Simulation summary

We ran rVV10 on orthorhombic ordered Ta3Te0.5S1.5 in Amm2 and found that its formation energy is -0.54 eV per atom. We ran r²SCAN on Cs2SbOF5 in I4mm and found that its electron effective mass is 0.77 electron masses. When MoSi2-type PdZr2 in I4/mmm ([110], [001] shear strain component = +4.5%) is calculated with EAM (force field), the energy relative to the unstrained cell is 8.603 meV/atom and the shear stress is 2.918 GPa. We ran optB88-vdW on LiVS3 in Cm and found that its calculated band gap is 0.83 eV. We ran PBEsol on orthorhombic gallium niobate in Pnc2 and found that its static dielectric constant is 26.6. We ran LDA on cubic IrSnV in F-43m and found that its volume is 17.7 Å³ per atom. We ran PBEsol on Cu2CdSnTe4 in I-42m (-0.8% uniaxial strain along [001]) and found that its lowest optical phonon at the zone centre (negative if imaginary) is 41.16 cm⁻¹. When trigonal NPSe in P3_2 is calculated with PBEsol, the electron effective mass is 0.97 electron masses. We ran HSE06 on KHgBiF6 in P-6 and found that its calculated smallest direct gap is 5.136 eV. Experimentally, CO2 (Pa-3) has a static permittivity of 2.12 (polycrystal, 96% dense, time-domain reflectometry). When CO2 in I-4m2 is calculated with r2SCAN+D3(BJ), the static dielectric constant is 5.9. When In2Ga4PAs5 in Pmm2 is calculated with HSE06, the calculated smallest direct gap is 1.010 eV. We ran HISS+SOC on rhombohedral BaCuZn2 in R-3m and found that its volume is 24.5 Å³ per atom. We ran PBEsol on tetragonal tin tetrafluoride in I4_1md and found that its static dielectric constant is 9.4. We ran PBEsol on tetragonal CHfN2Nb2 in I4mm and found that its elastic constant C33 is 542.8 GPa, its elastic constant C44 is 121.8 GPa, its Drude plasma energy (mean over directions) is 7.309 eV, its Drude plasma energy (in the basal plane) is 8.832 eV, its Drude plasma energy (along c) is 2.061 eV and its resistivity times mean free path, ρλ (mean over directions) is 8.034 10⁻¹⁶ Ω m². We ran PBEsol on tetragonal Ag2Br4Co in I-42m and found that its magnetic moment is 0.43 μB per atom. When tetragonal Ag2Se2Sr in I4/mmm is calculated with BLYP (remark: without LO-TO splitting), the highest zone-center phonon is 153 cm⁻¹.